At the MACE-MPA-0 (machine-learned potential) level, Hg_Ga in a sheet of GaAlO3 (on 1 of 7 sublattice sites) shows a substitution energy of 4.0 eV.
At the MACE-MPA-0 (machine-learned potential) level, Sc2Al3InN6 in P1, No. 1 shows a bulk modulus B of 146 GPa.
According to DFT-PBEsol, V_N⁰ (next to 1 Hf, 2 Ti and 3 Zr) in HfZr2TiN4 in P2/m, No. 10 (32-atom cell, μi = μi(pure element)) has a defect formation energy of 3.0 eV.
According to PBE+D4, the (110) face of ordered Ba0.5Sr0.5O in P4/mmm, No. 123 (film thickness 10.9 Å) has an ionization energy of 3.0 eV.
According to DFT-PBE, the (010) face of ordered W0.5Mo0.5Si2 in Pmmn, No. 59 (film thickness 15.7 Å) has a DOS within ~0.2 eV of EF of 0.315 states/eV per atom.
At the r2SCAN+D4 level, V_La⁰ in LaHg2 in P6/mmm, No. 191 (-1% biaxial (0001) strain, 36-atom supercell, La-rich conditions) (remark: doubtful: it includes the strain energy of another functional's geometry) shows a defect formation energy of 2.2 eV.
At the DFT-PBE level, the (10-10) surface of NiMn in R-3m (4.9 Å film) (remark: doubtful) shows a DOS within ~0.2 eV of EF of 1.876 states/eV per atom.
According to PET-MAD-S 1.6 (machine-learned potential), the (11-20) face of CSi3 in R3m, No. 160 (film thickness 8.2 Å) has a surface energy γ of 1.0 J m-2.
According to revPBE, a sheet of Sn2GeS5Se (remark: doubtful) has an ionization energy of 6.4 eV.
At the PW91 level, V_Ga⁰ in ordered Ga0.5Al0.5N in P3m1, No. 156 (36-atom cell, μi = μi(pure element)) (remark: doubtful: it includes the strain energy of another functional's geometry) shows a defect formation energy of 7.0 eV.
At the MACE-MPA-0+D3(BJ) (machine-learned potential) level, TaVNb2O10 in Pm, No. 6 (remark: doubtful: it relaxed to a cell whose proportions differ from the given one's by over 8%) shows a largest normal-mode wavenumber at the simulation cell's Brillouin-zone center of 928.6 1/cm.
According to DFT-r2SCAN, Hf5Si3 in P63/mcm has a DOS within ~0.4 eV of EF of 0.454 states/eV per atom.
According to r2SCAN+rVV10, a two-dimensional structure of ordered WTe1.5S0.5 in Cm, No. 8 (1 ML) has an ionization energy of 4.9 eV.
At the SevenNet-0 (machine-learned potential) level, hafnium(IV) oxide in Pca2_1, No. 29 shows an E_form of -3.6 eV/atom. In experiments on HfO2 (phase not stated), the formation enthalpy is -266 kcal/mol (298 K).
At the MACE-MPA-0 (machine-learned potential) level, 1T-PtSSe (remark: doubtful: it includes the strain energy of another functional's geometry) shows an E_form of -0.3 eV/atom.
According to SCAN, ScInO3 in Pna2_1, No. 33 has a calculated band gap of 3.3 eV.
According to RPBE, N_O (site 2 of 2) in ZnFe2HfO6 in R3, No. 146 (on 1 of 24 sublattice sites) (remark: doubtful: it includes the strain energy of another functional's geometry) has a substitution energy of 3.7 eV.
At the vdW-DF-cx level, the (010) face of SnGeSb2Te5 in Cm, No. 8 (film thickness 9.3 Å) (remark: doubtful: it includes the strain energy of another functional's geometry) shows a surface energy γ of 0.4 J m-2.
At the DFT-r2SCAN level, Pb_Co in KCoO2 in Cmme, No. 67 (on 1 of 8 sublattice sites) (remark: doubtful: it includes the strain energy of another functional's geometry) shows a substitution energy of 1.7 eV.
At the RPBE level, Ta_Re in cubic rhenium(VI) oxide in Pm-3m, No. 221 (on 1 of 8 sublattice sites) (remark: doubtful) shows a substitution energy of -3.5 eV.
At the HSE06@PBE level, a two-dimensional structure of InGaSeTe in R3m, No. 160 (3-layer slab) (remark: doubtful) shows a conduction band minimum below the vacuum level of 4.3 eV.
At the DFT (LDA) level, the (10-10) surface of Ni2Ge in P63/mmc (10.3 Å film) shows a DOS within ~0.2 eV of EF of 0.639 states/eV per atom.
According to DFT-PBE, ordered Sn0.5Si0.5O2 in P2, No. 3 has a unit-cell edge length a of 5.230 angstrom, a unit-cell parameter b of 5.806 angstrom and a unit-cell edge length c of 9.795 angstrom.
At the DFT-HSE06 level, the (100) surface of ZrO2 in P42/nmc (5.4 Å film) shows an ionization energy of 5.9 eV.
At the DFT (LDA) level, Al substituting for Zn in CdZnSeTe in R3m (25% Al) (remark: doubtful) shows a total spin moment per cell of 0.066 Bohr magnetons and a largest atomic spin magnetic moment of 0.014 Bohr magnetons.
According to DFT (LDA), I_Se (next to 3 Ga) in TlGaSSe in P3m1, No. 156 (on 1 of 8 sublattice sites) (remark: doubtful: it includes the strain energy of another functional's geometry) has a substitution energy of 0.7 eV.
According to DFT-PBEsol, Cd_i⁰ in zinc-blende cadmium monoxide (32-site supercell, μ_O at the O-rich limit) has a defect formation energy of 3.8 eV.
According to DFT (LDA), the (100) surface of NiZnGa4 in C2/m (10.0 Å film) has a calculated band gap of 0.0 eV.
At the DFT-PBE level, the (010) surface of La2OS2 in Pnma (4.1 Å film) shows an ionization energy of 5.2 eV.
According to DFT-PBE, the (311) surface of diamond cubic Si in Fd-3m (9.8 Å film, hydrogen-capped) has a calculated band gap of 1.3 eV. Measurements on bulk Si (Fd-3m) find a band gap of 1.09 eV (300 K, thermal gap).
According to HSEsol, RuIn3 in P4_2/mnm, No. 136 has a calculated Eg (direct) of 1.121 eV.
According to DFT (LDA), a sheet of r-BN in R3m (2 layers) has a calculated Eg (direct) of 4.366 eV. In experiments on BN (hexagonal (layered), P63/mmc), the smallest direct gap is 6.42 eV (film, 300 K, photocurrent excitation spectroscopy).